First-principles data

When tetragonal InB3P4 (space group I-42m) is calculated with DFT (LDA), the mean electron effective mass is 0.29 m_e.
We ran GLLB-SC on cubic HfPtSi (space group F-43m) ((001) plane strained biaxially by +2.4%, remaining dimensions unchanged) (remark: doubtful) and found that its mean electron effective mass is 0.94 m_e.
When rock-salt SrS (space group Fm-3m) (+3.6% biaxial strain in the (001) plane) is calculated with DFT-PBEsol (remark: doubtful), the mean electron effective mass is 0.43 m_e.
We ran DFT-PBEsol on hexagonal Li3As (space group P6_3/mmc) and found that its mean electron effective mass is 0.28 m_e.
When antifluorite Rb2Se (space group Fm-3m) (-1.2% biaxial strain in the (001) plane) is calculated with DFT-PBEsol, the mean electron effective mass is 0.31 m_e.
When sulvanite Cu3NbSe4 is calculated with PW91, the mean electron effective mass is 1.10 m_e.
When unstrained CdTe (F-43m) is measured, the electron mass is 0.096 m_e (298 K, density-of-states). When zinc-blende CdTe (space group F-43m) (-3% uniaxial strain along [111], other dimensions held) is calculated with revPBE+D3(BJ), the mean electron effective mass is 0.08 m_e.
We ran DFT-PBEsol on RbLiSe (space group P4/nmm) and found that its mean electron effective mass is 0.25 m_e.
As measured, GaP (zincblende, F-43m) at ambient pressure has an electron mass of 0.35 m_e. We ran DFT-PBEsol on zincblende GaP (at 2 gigapascals) and found that its mean electron effective mass is 0.31 m_e.
We ran DFT (LDA) on trigonal Zn2STe (space group P3m1) (at 1 gigapascals) and found that its mean electron effective mass is 0.14 m_e.
Experiment gives unstrained ZnSe (F-43m) an electron mass of 0.16 m_e (zone-centre band edge, estimated for 0 K). We ran DFT-PBE on zinc-blende ZnSe (space group F-43m) (+2% uniaxial strain along [001], other dimensions held) and found that its mean electron effective mass is 0.08 m_e.
When BeZn3S4 (space group P-43m) is calculated with DFT-PBE, the mean electron effective mass is 0.22 m_e.
We ran mBJ on trigonal BaMg2As2 (space group P-3m1) (using the BaMg2Sb2 cell parameters) and found that its mean electron effective mass is 0.16 m_e.
In the lab, unstrained AlAs (F-43m) shows an electron mass of 0.71 m_e (low temperature). We ran DFT-r2SCAN on zinc-blende AlAs (space group F-43m) (-2.4% biaxial strain in the (110) plane, other dimensions held) (remark: doubtful: the result may have an error that comes from the set-up or the analysis) and found that its mean electron effective mass is 0.32 m_e.
When tetragonal MgZn2S3 (space group I-4m2) is calculated with revPBE, the mean electron effective mass is 0.21 m_e.
We ran WC on cubic YNiSb (space group F-43m) and found that its mean electron effective mass is 0.77 m_e.
When InAl2N3 (space group I-4m2) (-4.5% biaxial strain in the (001) plane, other dimensions held) is calculated with optB88-vdW, the mean electron effective mass is 0.26 m_e.
When hexagonal MgZnSe2 (space group P6_3mc) is calculated with LDA+U, the mean electron effective mass is 0.13 m_e.
When hexagonal La2O2S ((0001)-plane biaxial strain: +4.5%) is calculated with PW91, the mean electron effective mass is 1.01 m_e.
When cristobalite-like BPO4 ((001)-plane biaxial strain: +1.5%) is calculated with DFT-PBEsol, the mean electron effective mass is 0.58 m_e.
As measured, unstrained ZnTe (F-43m) has an electron mass of 0.13 m_e. We ran GLLB-SC on cubic ZnTe (space group F-43m) (uniaxial strain ∥ [111]: +1%) and found that its mean electron effective mass is 0.10 m_e.
We ran DFT-PBEsol on α-Li2O ((001)-plane biaxial strain: +1%) (remark: doubtful) and found that its mean electron effective mass is 0.51 m_e.
When perovskite KMgH3 (uniaxial strain ∥ [111]: -1.5%) is calculated with DFT-PBE, the mean electron effective mass is 0.36 m_e.
When pyrite-type MgSe2 (space group Pa-3) is calculated with BLYP, the mean electron effective mass is 0.69 m_e.
When unstrained C (diamond, Fd-3m) is measured, the electron mass is 0.386 m_e (single crystal, conductivity, time-resolved cyclotron resonance). When cubic diamond (C) ((001) plane strained biaxially by +2%, remaining dimensions unchanged) is calculated with DFT (LDA), the mean electron effective mass is 0.40 m_e.
We ran DFT-r2SCAN on zincblende SiGe ((001)-plane biaxial strain: -1%) and found that its mean electron effective mass is 0.26 m_e.
We ran DFT-PBEsol on rhombohedral NaInSe2 (space group R-3m) (using the NaInS2 cell parameters) and found that its mean electron effective mass is 0.31 m_e.
Measurements on unstrained BP (zincblende, F-43m) find an electron mass of 0.67 m_e (300 K). We ran DFT-PBEsol on c-BP ((111)-plane biaxial strain: -3%) and found that its mean electron effective mass is 0.34 m_e.
When unstrained PbSe (NaCl type, Fm-3m) is measured, the electron mass is 0.048 m_e (density-of-states, single valley). When rock-salt PbSe (space group Fm-3m) (+3% uniaxial strain along [001]) is calculated with SCAN, the mean electron effective mass is 0.15 m_e.
We ran DFT-PBE on cubic K4BrCl3 (space group Pm-3m) and found that its mean electron effective mass is 0.45 m_e.
When NaMgAs (space group P4/nmm) (-1% biaxial strain in the (001) plane) is calculated with TASK, the mean electron effective mass is 0.37 m_e.
We ran DFT-PBE on Mg2ZnO3 (space group I4/mmm) (+0.75% biaxial strain in the (001) plane) and found that its mean electron effective mass is 0.29 m_e.